[DFT-LDA] Cr2Se3 [R-3]: density of electronic states g(E) within roughly 0.2 eV on either side of the Fermi level = 0.191 states/eV per atom, max. atomic spin moment m_s = 2.434 μB; vs expt.: ordered moment = 2.6 μB (for Cr, 6.5 K, quoted from the magnetic structure study of Adachi et al.)
[WC] GaScO3 [C2/m, #12], uniaxial [100] strain of -3%: calculated E_g = 3.51 eV
[PET-OMat-S (machine-learned potential)] ordered HfS1.25Te0.25Se0.5 [Cm, #8]: bulk modulus = 42 GPa
[DFT (PBEsol)] spinel cadmium thioindate: volume = 22.7 Å^3/atom; vs expt.: volume = 22.48 Å³/atom (diffraction)
[DFT (PBE)] KLaTi2O6 [Pmm2]: heat of formation = -3.25 eV/atom
[r²SCAN+rVV10] BiCuBr2I2 [P2/m, #10], pressurized to 6 GPa: calculated E_g = 0.74 eV
[DFT (PBEsol)] AlGaNP [Cm, #8]: volume = 15.0 Å^3/atom
[DFT (PBEsol)] Co4NbTi [F-43m, #216], (110) biaxial strain, ε = -1.5%: density ρ = 8.908 g/cm^3, mean nearest-neighbour distance = 2.423 Å, minimum first-shell distance around Co = 2.285 Å, longest Co bond length in the first coordination shell = 2.369 Å, out-of-plane strain normal to (110) = 1.131 %
[PET-OMat-S (machine-learned potential)] alpha-V2O5 [Pmmn] (remark: doubtful: it relaxed to a cell whose proportions differ from the given one's by over 8%): volume = 14.1 Å^3/atom; vs expt.: volume = 12.80 Å³/atom (292 K, diffraction)
[DFT (PBE)] yttrium sesquioxide [R-3c, #167], (0001) biaxial strain, ε = -0.75%: lowest zone-center optical phonon frequency (negative if imaginary) = 144.2 1/cm, orientationally averaged electronic relative permittivity ε_r,∞ = 4.133, n_avg (long-wavelength limit, mean over directions) = 2.033, signed birefringence (n_ε − n_ω) = -0.052; vs expt.: unstrained Y2O3 (Ia-3): electronic permittivity = 3.7 (from n squared), refractive index = 1.92 (at 589 nm)
[r2SCAN meta-GGA] Al3GaIn2Sb6 [P3m1, #156] (remark: without LO-TO splitting): highest optical phonon frequency at Γ = 324 1/cm
[PET-OMat-S (machine-learned potential)] WNbCsO6 [Imma, #74], (100) biaxial strain, ε = +1.5%: volume = 16.8 Å^3/atom